Q: What does r²SCAN+rVV10 give for Mg2PBr (P3m1)?
A: The mean atomic volume is 22.8 Å^3/atom.

Task: estimate the DFT-r2SCAN result for Tl2Cu2Sn3Se8 (C2/m).
Answer: mean atomic volume 28.0 Å^3/atom

Task: estimate the DFT-r2SCAN result for potassium orthogermanate (I-42m, tetragonal).
Answer: mean atomic volume 24.1 Å^3/atom
When K4GeO4 (P-1) is measured, the volume is 18.37 Å³/atom (diffraction).

Q: What does DFT-r2SCAN give for RbCr3As3 (P21/m, monoclinic) (spin-unpolarized)?
A: The mean atomic volume is 22.4 Å^3/atom.

Task: estimate the r²SCAN+rVV10 result for BaIn2Po4 (I422, tetragonal).
Answer: mean atomic volume 39.6 Å^3/atom

Q: What does DFT-r2SCAN give for Ba3SiO (Pm-3m, cubic)?
A: The mean atomic volume is 30.9 Å^3/atom.

Q: What does DFT-r2SCAN give for CaSbO2I (I4mm, tetragonal)?
A: The mean atomic volume is 20.7 Å^3/atom.

Task: estimate the r²SCAN+rVV10 result for tetragonal lithium metaborate.
Answer: mean atomic volume 7.1 Å^3/atom
In experiments on LiBO2 (P21/c), the volume is 9.26 Å³/atom (diffraction).